- PtF4 [Fdd2]: GGA-PBEsol static dielectric constant 5.0
- Co4SbAs3S4 [P1, triclinic]: GGA-PBEsol longitudinal speed of sound in a polycrystal 6.625 km/s, transverse speed of sound in a polycrystal 4.016 km/s, elastic Debye temperature 543.1 K
- cubic hafnium(IV) nitride, -3% uniaxial strain along [110]: HISS (remark: without LO-TO splitting) highest zone-center phonon 747 cm⁻¹
- BaCa2I4Br2 [C2, monoclinic]: TASK (remark: doubtful) electron effective mass 1.00 electron masses
- K2AgSbO4 [I-4, tetragonal], +1% biaxial strain in the (001) plane: DD-r2SCANH theoretical smallest direct gap 3.892 eV
- RuCuAl2 [Cmme, orthorhombic]: MS0 density of states within about 0.2 eV of the Fermi level 0.476 states/eV per atom
- Sr2AlNbO6 (strontium aluminum niobate) [Fm-3m, cubic], +4.5% uniaxial strain along [111]: r²SCAN (remark: doubtful: two programs disagree under PBEsol) lowest optical phonon at the zone centre (negative if imaginary) 25.04 cm⁻¹
- AuAg [R-3m, rhombohedral]: LDA resistivity times mean free path, ρλ (in the basal plane) 8.377 10⁻¹⁶ Ω m², resistivity times mean free path, ρλ (along c) 9.627 10⁻¹⁶ Ω m²
- ZnScInSSe3 [P1, triclinic]: GGA-PBEsol hole mass (harmonic mean over directions) 0.750 m_e, shear modulus (Hill average) 12.04 GPa, Young's modulus (Hill average) 31.75 GPa, highest zone-centre vibration of the computed cell 341.1 cm⁻¹, energy of mixing from ZnIn2SSe3 and ZnSc2SSe3 in the P1 structure 10.68 meV/atom, Poisson's ratio (Hill average) 0.319
- K2CaCdSb2 [P-4m2, tetragonal]: PET-MAD-S 1.6 (machine-learned potential) shear modulus (Hill average) 13.67 GPa, Young's modulus (Hill average) 34.00 GPa, elastic constant C11 47.29 GPa, elastic constant C12 6.80 GPa, elastic constant C13 13.74 GPa, elastic constant C33 35.68 GPa
- TaGeP [P4/nmm]: r²SCAN volume 15.9 Å³ per atom
- TaRuNi4 [F-43m, cubic]: GGA-PBEsol spin polarisation near the Fermi level -0.02 %, shear modulus (Hill average) 129.4 GPa, Young's modulus (Hill average) 334.2 GPa, elastic constant C11 431.3 GPa, elastic constant C12 185.6 GPa, elastic constant C44 133.9 GPa
- Ca2BiCl [R-3m, rhombohedral]: RPA@r2SCAN formation energy -1.50 eV per atom
- Ga4PAs2Sb [I-4, tetragonal], -3% uniaxial strain along [110]: HSE (remark: without LO-TO splitting) highest zone-center phonon 354 cm⁻¹
- La2Pt [I4/mcm, tetragonal]: HSEsol elastic constant C33 69.12 GPa, elastic constant C44 11.27 GPa, Poisson's ratio (Hill average) 0.381, longitudinal speed of sound in a polycrystal 2.974 km/s, transverse speed of sound in a polycrystal 1.305 km/s, elastic Debye temperature 143.3 K
- Tl2SrPb2Se4 [C2/m, monoclinic]: LDA (remark: doubtful: it includes the strain energy of another functional's geometry) formation energy -0.64 eV per atom
- Ga2NP [P3m1], +1.2% biaxial strain in the (10-10) plane: r²SCAN (remark: doubtful: the average over energy may be far from the value at the Fermi level itself, and can even change the other way) density of states within about 0.2 eV of the Fermi level 0.065 states/eV per atom
- RbKHgSe [I-4m2]: BEEF-vdW theoretical band gap 1.87 eV
- Zr3Co4Ge4 [Immm, orthorhombic], -1.6% biaxial strain in the (001) plane: PET-OMat-S (machine-learned potential) volume 14.7 Å³ per atom
- HfReSi [P-62m, hexagonal]: GGA-PBEsol volume 15.5 Å³ per atom
- CdZn3O4 [P-4m2]: r²SCAN volume 12.8 Å³ per atom
- L12 MnNi3, -1% uniaxial strain along [001]: HISS (remark: doubtful: the run may have ended in a false, metastable or unconverged electronic or spin state) density of states within about 0.2 eV of the Fermi level 0.290 states/eV per atom, spin polarisation near the Fermi level -26.14 %, energy relative to the unstrained cell 0.035 meV/atom, uniaxial stress, positive in tension -0.490 GPa
- Ru2CoCu [R-3m, rhombohedral]: HSE (remark: doubtful) formation energy 0.17 eV per atom
- ZnSnF6 (zinc hexafluorostannate) [R-3, rhombohedral], -3% biaxial strain in the (0001) plane: r2SCAN+D3(BJ) mean electronic relative permittivity 2.301, long-wavelength refractive index (mean over directions) 1.517, birefringence (extraordinary less ordinary index) 0.020
- CaAl2S4 (calcium thioaluminate) [R-3m, rhombohedral]: DD-PBE0 theoretical smallest direct gap 3.293 eV; vs experimental value: CaAl2S4 (Fddd): band gap 4.83 eV (single crystal, 13 K, optical absorption)
- metacinnabar (mercury sulfide), +1% uniaxial strain along [001], other dimensions held: HSE theoretical smallest direct gap 0.384 eV, energy relative to the unstrained cell 1.005 meV/atom, uniaxial stress, positive in tension 0.807 GPa; vs experimental value: HgS (F-43m): optical gap 0.54 eV (film, absorption edge from transmission and reflection)
- Cu2HgPbS2Se2 [Fmm2, orthorhombic]: LDA (remark: doubtful: it includes the strain energy of another functional's geometry) formation energy -0.22 eV per atom
- Tl3H2F [I4/mmm], on the lattice of K3H2F: vdW-DF density of states within about 0.2 eV of the Fermi level 0.107 states/eV per atom
- Sc2NiBi [Amm2, orthorhombic]: r²SCAN density of states within about 0.2 eV of the Fermi level 0.491 states/eV per atom, mean Fermi velocity 3.214 10⁵ m/s
- Mg2ScSn [P4/mmm, tetragonal]: SOGGA lowest optical phonon at the zone centre (negative if imaginary) 145.3 cm⁻¹
- Zn2GeTe4 [I-42m, tetragonal], +0.75% uniaxial strain along [100]: GGA-PBEsol energy relative to the unstrained cell 0.168 meV/atom, uniaxial stress, positive in tension 0.242 GPa
- TaPd2Ni [P4/mmm, tetragonal]: HSE03 theoretical band gap 0.00 eV